Computed values

We ran r2SCAN-L on tetragonal ordered Fe$_3$Sn$_{0.5}$Si$_{0.5}$ in P4/mmm, tetragonal (spins ferromagnetic) and found that its ΔH$_f$ is -0.05 eV/atom.
We ran SOGGA on hexagonal Ti$_3$Co$_{13}$ in P-6m2, hexagonal (remark: doubtful: it includes the strain energy of another functional's geometry) and found that its ΔH$_f$ is -0.18 eV/atom.
When tetragonal ordered MgZnHf$_{0.5}$Ti$_{0.5}$Ir in P-4m2, tetragonal is calculated with GGA-PBEsol, the volume per atom is 15.6 Å3/atom.
When tetragonal HfCrAl$_6$ in P4/mmm, tetragonal is calculated with PET-OMat-S (machine-learned potential), the elastic stiffness coefficient c$_{44}$ is 85.53 GPa, the ν (Hill average) is 0.188, the isotropic aggregate V$_P$ is 6.425 km s⁻¹, the shear sound speed (polycrystalline) is 3.983 km s⁻¹ and the elastic Debye temperature θ$_D$ is 520.1 K.
Experimentally, NaUO4 (R-3m) has a = 3.954, c = 17.66 Å (diffraction). When NaUO4 in R-3m is calculated with r²SCAN, the cell parameter a is 3.978 Å, the c-axis length is 17.51 Å, the theoretical density is 6.747 g cm⁻³, the average nearest-neighbor distance ⟨d$_{NN}$⟩ is 2.115 Å, the min. O–1NN distance is 1.854 Å and the longest O bond length in the first coordination shell is 2.302 Å.
We ran GGA-PBEsol on tetragonal Li$_2$BaCrO$_4$ in I-42m, tetragonal and found that its minimum optical phonon frequency ω$_{min}$ at the Γ point (imaginary modes negative) is 135.4 cm^-1.
We ran r²SCAN on monoclinic Ba$_2$Sc$_2$O$_5$ in C2/m, monoclinic and found that its calculated band-gap energy is 4.12 eV.
We ran r²SCAN on BaSrCuP2 in Cmc21 (+2% biaxial strain in the (001) plane) and found that its volume per atom is 27.6 Å3/atom.
When Ba2AsTaO6 in Fm-3m is calculated with revM11, the photon energy at which the absorption coefficient reaches 10 μm⁻¹ is 8.749 eV, the reflectivity at 589 nm is 9.862 %, the index of refraction n for 589 nm light is 1.916, the Im(ñ) at 589 nm is 0.000, the index of refraction n for 193 nm light is 2.106 and the Im(ñ) at 193 nm is 0.000.
When orthorhombic LaZn$_4$ in Cmcm, orthorhombic (+5.4% shear strain between [001] and [100]) is calculated with SCAN+rVV10, the N(E) within ~0.2 eV of E$_F$ is 0.531 states/eV per atom.
When V6Ga2C in I4/mmm (+1.5% biaxial strain in the (100) plane) is calculated with r²SCAN (remark: doubtful: the cells may differ in a second way, such as a distortion that only some of them made, so their differences needn't come from the stated change), the N(E) within ~0.2 eV of E$_F$ is 0.628 states/eV per atom, the energy difference ΔE with respect to the unstrained lattice is -1.957 meV atom⁻¹ and the avg. in-plane stress (+ = tension) is 0.860 GPa.
We ran HSE on a sheet of Ti2MoS6 (on the lattice of W2MoS6) (remark: doubtful: this k-mesh is coarse for a metal) and found that its E$_{vac}$ − E$_F$ is 5.90 eV.
We ran LAK on cubic MgVRh$_2$ in Fm-3m, cubic and found that its ΔH$_f$ is -0.49 eV/atom.
When orthorhombic ZrIrSi in Pnma, orthorhombic is calculated with GGA-PBEsol, the bulk elastic modulus is 218 GPa.
We ran MACE-MPA-0 (machine-learned potential) on orthorhombic Cu$_2$PtNiAl$_4$ in Imma, orthorhombic and found that its modulus of rigidity (Hill average) is 34.19 GPa, its Hill-averaged Young's modulus is 95.24 GPa, its maximum zone-centre vibrational frequency of the computational cell is 358.6 cm^-1, its relative energy vs. P4/mmm ordering is -1.189 meV atom⁻¹, its ν (Hill average) is 0.393 and its isotropic aggregate V$_P$ is 5.020 km s⁻¹.
We ran HSE on monoclinic Gd$_2$Mn$_2$O$_7$ in C2/m, monoclinic (-2.4% uniaxial strain along [100]) and found that its calculated band-gap energy is 0.00 eV.
We ran r²SCAN on rhombohedral C$_3$Ge$_{12}$Si in R3m, rhombohedral and found that its ΔH$_f$ is 0.45 eV/atom.
When tetragonal Mg$_2$SnS$_2$Te in I4/mmm, tetragonal is calculated with GGA-PBEsol, the ΔH$_f$ is -0.82 eV/atom.
When triclinic C$_4$H$_6$N$_2$O$_4$ in P-1, triclinic (at 3 GPa) is calculated with rVV10, the calculated smallest valence-to-conduction band gap at the same k-point is 2.887 eV.
We ran GGA-PBEsol on rhombohedral CdTiBr$_6$ in R-3, rhombohedral and found that its median photon energy of the optical transitions is 3.376 eV.
When monoclinic Sr$_2$SiCN$_4$ in C2/m, monoclinic (-2.4% biaxial strain in the (001) plane) is calculated with HSE06@PBE, the calculated smallest valence-to-conduction band gap at the same k-point is 2.564 eV.
When tetragonal Ti$_5$Co$_4$Al in P4/mmm, tetragonal is calculated with optB86b-vdW, the N(E) within ~0.2 eV of E$_F$ is 1.033 states/eV per atom, the spin polarisation of the electronic states near the Fermi level is 12.66 % and the maximum local spin moment is 0.570 Bohr magnetons.
When tetragonal MnAgGa$_2$ in P4/mmm, tetragonal is calculated with GGA-PBEsol, the N(E) within ~0.2 eV of E$_F$ is 0.419 states/eV per atom, the average Fermi velocity is 4.325 10⁵ m/s, the spin polarisation of the electronic states near the Fermi level is 8.30 %, the modulus of rigidity (Hill average) is 27.46 GPa, the Hill-averaged Young's modulus is 76.36 GPa and the elastic stiffness coefficient c$_{11}$ is 237.5 GPa.
We ran HSE on monoclinic ordered Al$_{0.125}$In$_{0.375}$Ga$_{0.5}$P$_{0.75}$Sb$_{0.25}$ in Pm, monoclinic and found that its calculated smallest valence-to-conduction band gap at the same k-point is 0.437 eV.
When Ba3Zn2Sn4 in C2/m (+2% biaxial strain in the (001) plane) is calculated with GGA-PBEsol, the N(E) within ~0.2 eV of E$_F$ is 0.291 states/eV per atom, the energy difference ΔE with respect to the unstrained lattice is 6.853 meV atom⁻¹ and the avg. in-plane stress (+ = tension) is 1.684 GPa.
We ran GGA-PBEsol on triclinic V$_2$WSiGe$_5$ in P1, triclinic (-1.2% uniaxial strain along [010]) and found that its volume per atom is 14.1 Å3/atom.
When triclinic FeMn$_3$Ni$_3$ in P1, triclinic (on the lattice of FeMn3Pd3) is calculated with HSE, the calculated band-gap energy is 0.00 eV.
When hexagonal Ba$_3$Mg$_3$In$_2$Ga in P-62m, hexagonal is calculated with HSE, the volume per atom is 33.0 Å3/atom.
We ran vdW-DF-C09 on tetragonal LaAuGa$_2$Al$_4$ in P4/mmm, tetragonal and found that its volume per atom is 19.5 Å3/atom.
We ran HSE on hexagonal Sc$_3$CoPb$_3$Ge$_2$ in P-62m, hexagonal and found that its volume per atom is 21.6 Å3/atom.
When Mg2AgAuS4 in Cmmm is calculated with r²SCAN (remark: doubtful: the gap is so narrow that the bands may be inverted), the average electron effective mass is 0.40 mₑ.
When monoclinic ZrTa$_6$C$_7$ in C2/m, monoclinic (+3% biaxial strain in the (001) plane, other dimensions held) is calculated with SCAN, the calculated band-gap energy is 0.00 eV.